First-principles data

With LDA, we obtain for Co4 Ni1 Pd2 (11-20) [R3m] (6.4 Å film) a vacuum work function of 4.65 eV.

With LDA, we obtain for Ni5 Pt6 Si1 (010) [Cmmm] (5.8 Å film) a vacuum work function of 5.43 eV.

Calculations on Bi1 Se5 Y6 [C2/m] with r2SCAN-L yield a D(E) averaged from about 0.4 eV below to about 0.4 eV above EF of 0.476 states/eV per atom.

Calculations on a slab model of the (001) surface of Al5 Se8 (about 10 Å thick) with HSE yield a theoretical energy band gap of 0.00 eV.

With r²SCAN, we obtain for Al substituting for Ge in LaAu3Ge [P1] (1 in 7) a D(E) averaged from about 0.4 eV below to about 0.4 eV above EF of 0.375 states/eV per atom.

With GGA-PBEsol, we obtain for Co3 Pd1 (111) [Pm-3m] (8.3 Å film) a specific surface energy of 2.08 J/m^2.

Calculations on an O dopant on a N site (site 1 of 2) in Ba2 Br1 C1 I1 N2 [Cm] (1 in 8) with sX-LDA (remark: doubtful) yield a total spin magnetic moment of the cell of 0.500 μ_B and a maximum local spin moment of 0.017 μ_B.

Calculations on the (001) surface of LuNiAl2 [Cmcm] (13.5 Å film) with r2SCAN+rVV10 yield a D(E) averaged from about 0.2 eV below to about 0.2 eV above EF of 0.490 states/eV per atom.

Calculations on Rh1 V1 [P2/m] with GGA-PBEsol yield a formation energy of -0.39 eV atom⁻¹.

With WC, we obtain for a neutral H interstitial in Cd4 Hg1 Te6 Zn1 [Cm] (36-atom cell) a theoretical widest band gap in the vicinity of the Fermi level of 0.307 eV and a theoretical E_LUMO − E_HOMO of 0.000 eV.

With GGA-PBEsol, we obtain for a neutral Zn-on-La antisite in Ba1 La2 Zn3 [P4/mmm] (24-atom cell, from the pure elements) a ΔEf of 0.85 eV.

With HSE06+D3, we obtain for a sheet of AuInTe2 [Pccm] (1 layer) a VBM depth below vacuum of 6.14 eV.

Calculations on Co8 Fe3 Pd2 [C2/m] with r²SCAN yield a D(E) averaged from about 0.4 eV below to about 0.4 eV above EF of 0.730 states/eV per atom, a near-EF spin polarization of -65.89 % and a maximum local spin moment of 3.037 μ_B.

Calculations on a neutral Ge-site vacancy (site 2 of 3) in Bi1 Ga1 Ge3 Te6 [Cm] (33-atom cell, from the pure elements) with rVV10 yield a ΔEf of 1.11 eV.

With LDA, we obtain for L12 PtCu3 (111) (8.5 Å film) (remark: doubtful: it includes the strain energy of another functional's geometry) a specific surface energy of 1.89 J/m^2.

With LDA, we obtain for Mn substituting for Li (12-fold site) in Li8PtO6 [R-3] (6.25% Mn) a total spin magnetic moment of the cell of 3.999 μ_B and a maximum local spin moment of 3.381 μ_B.

With r²SCAN, we obtain for Ti substituting for Sc (next to 12 Al, 3 La and 1 Sc) in LaSc3Al8 [Cm] (1 in 9) an energy of substitution of 0.89 eV.

Calculations on a Lu dopant on a Sr site in orthorhombic strontium stannate [Pnma] (1 in 8) with MACE-MPA-0 (machine-learned potential) yield an energy of substitution of -1.35 eV.

With DD-r2SCANH, we obtain for a Zn dopant on a Mg site in Ca2 Mg1 S3 [P-3m1] (1 in 4) a theoretical widest band gap in the vicinity of the Fermi level of 4.303 eV and a theoretical E_LUMO − E_HOMO of 4.303 eV.

With HSE, we obtain for a neutral Ti-on-Mo antisite (site 3 of 3) in Mo3 Se8 Ti1 [Pmm2] (48-atom cell) a D(E) averaged from about 0.4 eV below to about 0.4 eV above EF of 0.281 states/eV per atom.

Calculations on a neutral H vacancy in LiNiH3 [Pm-3m] (40-atom cell) with r²SCAN (remark: doubtful) yield a D(E) averaged from about 0.4 eV below to about 0.4 eV above EF of 0.168 states/eV per atom.

With HSE, we obtain for a neutral Mg-site vacancy in Cu9 Mg2 Y1 [C2/m] (36-atom cell) a D(E) averaged from about 0.4 eV below to about 0.4 eV above EF of 0.324 states/eV per atom.

With rev-vdW-DF2, we obtain for a sheet of TaSnS4 [P21/m] (2 layers) a vacuum work function of 5.82 eV.

With rVV10, we obtain for Hf2 Te6 Ti1 [C2/m] an atomic volume of 31.1 Å³ per atom.

With GGA-PBEsol, we obtain for a neutral P-on-Pd antisite in BaPdCu5P2 [P4/mmm] (36-atom cell) a D(E) averaged from about 0.4 eV below to about 0.4 eV above EF of 0.407 states/eV per atom.

Calculations on Ag4B4TeSSe6 [P1] with PET-OMAD-S (machine-learned potential) yield an atomic volume of 18.7 Å³ per atom.

With PET-OMat-S (machine-learned potential), we obtain for Hg1 Mg2 S1 Se1 Te1 [Cm] a K0 of 42 GPa.

With GGA-PBEsol, we obtain for the (100) surface of BaAuAl2Ge [I4mm] (11.1 Å film) a specific surface energy of 0.92 J/m^2.

With r2SCAN+D3(BJ), we obtain for Ba1 H4 O4 P2 [Ccce] a unit-cell parameter a of 6.265 Å, a lattice constant b of 15.04 Å and a c-axis lattice parameter of 6.135 Å. When it is measured, a = 6.239, b = 15.584, c = 6.173 Å (296 K, diffraction, on the paper's own axes).

Calculations on Ni7Al3 [C2/m] with MACE-MPA-0 (machine-learned potential) yield a shear modulus (VRH average) of 78.09 GPa, a VRH-averaged elastic modulus E of 204.1 GPa, a νH of 0.306, a polycrystalline P-wave velocity of 6.259 km/s, a transverse elastic wave velocity in the polycrystal of 3.306 km/s and a Debye temperature ΘD from the average sound velocity of 488.5 K.

Calculations on a neutral In-site vacancy (4-fold site) in In4 Rb1 [I4/mmm] (25-atom cell, In-rich) with r2SCAN+SOC (remark: doubtful: it includes the strain energy of another functional's geometry) yield a ΔEf of 1.03 eV.

With HSE, we obtain for Pd2 Ti1 [I4/mmm] a D(E) averaged from about 0.4 eV below to about 0.4 eV above EF of 0.436 states/eV per atom.